DFT results

SrNi4P2 (P42/mnm), (001) surface, 3.5 Å film by r²SCAN (remark: doubtful) => density of states N(E) averaged over approximately EF ± 0.2 eV 0.787 states/eV per atom
Al6PtSr (P4/mmm), Cu substituting for Pt, 1 in 4 by r²SCAN => ΔE_sub 2.5 eV
triclinic TaBiO4 by RS-DDH => calculated max. energy gap near EF 4.392 eV, calculated ε(lowest unoccupied) − ε(highest occupied) 4.392 eV [experiment: band gap 3.06 eV (powder, UV-vis diffuse reflectance)]
Ga4AgIr3La2 (P-4m2), neutral Ir vacancy (5-fold site), 30-atom cell by r²SCAN => mean outward relaxation of the nearest neighbours around the defect -0.060 Å, max. displacement of host atoms 0.168 Å
RhAgRb2Cl6 (Fm-3m), (110) facet, 7.0 Å film by vdW-DF => calculated band-gap energy 0.7 eV
Sn4CuAuCo2 (P-3m1), (10-10) facet, 10.5 Å film by HSE (remark: doubtful: it includes the strain energy of another functional's geometry) => surface energy γ 1.1 J/m2
Y2SbTe (R-3m) by GGA-PBEsol => density of states N(E) averaged over approximately EF ± 0.2 eV 0.403 states/eV per atom, ⟨vF⟩ 6.635 10⁵ m/s
ZnAu7 (Fm-3m), In substituting for Zn, 1 in 4 by r2SCAN+rVV10 => ΔE_sub -0.1 eV